compound; space group; functional; remark; total (electronic + ionic) dielectric constant; lab value
CdMg2O4Zn; C2/m; PBEsol; -; 20.5; -
barium disulfide; C2/c; PBE; -; 10.5; -
N2OSiTi; P21; LDA; -; 8.9; -
AlInN4Sc2; C2/m; PBE; -; 49.0; -
CdMg3SeS3; Pmm2; PBEsol; -; 7.5; -
HfO6Pb2Ti; P4mm; PBEsol; -; 153.8; -
Nowotny–Juza lithium zinc arsenide; -; LDA; doubtful; 17.7; static permittivity 10 (zincblende)
gamma-Si3N4; Fd-3m; PBE; -; 12.8; Si3N4 (amorphous): static permittivity 7.5 (298 K)
HfI4P4Zr3; P3m1; PBE+D3(BJ); -; 19.3; -
In2GaAlN4; Pm; PBE; doubtful; 13.2; -
Al2InO6Sc; R3; PBEsol; -; 14.2; -
GeNa4O6Si; Cm; PBEsol; -; 5.8; -
Cs2AgSbCl6 double perovskite; Fm-3m; PBEsol; -; 12.7; -
LiAg2NbS4; P-42m; PBEsol; -; 5.0; -
AlGaN3Y; Cm; PBE; -; 13.6; -
BiNa2O6Sb; R3; PBE; -; 9.5; -
CsKTl2O2; P-1; r2SCAN; -; 10.0; -
LuAlO3; R3c; PBEsol; -; 16.2; LuAlO3 (orthorhombic, Pnma): static permittivity 12 (film, accumulation capacitance)
Pb2GeSi3C6; P31m; PBEsol; -; 13.5; -
ilmenite-type lithium metaniobate; R-3; PBEsol; -; 21.7; LiNbO3 (R3c): static permittivity 28 (single crystal, along polar axis)
GeO8SiSn2; Immm; PBEsol; -; 13.4; -
Al3GaN4; Pm-3m; PBEsol; -; 23.2; -
Be4Se3Te; P-43m; PBEsol; -; 8.1; -
zircon-type scandium(III) phosphate; -; PBEsol; -; 11.4; -
AlF6Ga; R-3; PBE; -; 5.8; -
cubic cadmium monosulfide; F-43m; PBEsol; doubtful; 10.0; CdS (wurtzite, P63mc): static permittivity 10 (300 K)
Al3BP4; P-43m; PBEsol; doubtful; 11.4; -
Cs3RbH4; Pm-3m; PBE+D3; -; 12.0; -
Ta2O5; C2/m; PBE; -; 16.9; Ta2O5 (phase not stated): static permittivity 27 (293 K)
zincblende zinc monosulfide; -; PBE; -; 9.5; static permittivity 8.9 (300 K, oscillator fit to infrared reflectivity)
GeN8Si5; Pm; r2SCAN; -; 7.9; -
SrInAs; P3m1; PBEsol; doubtful; 19.9; -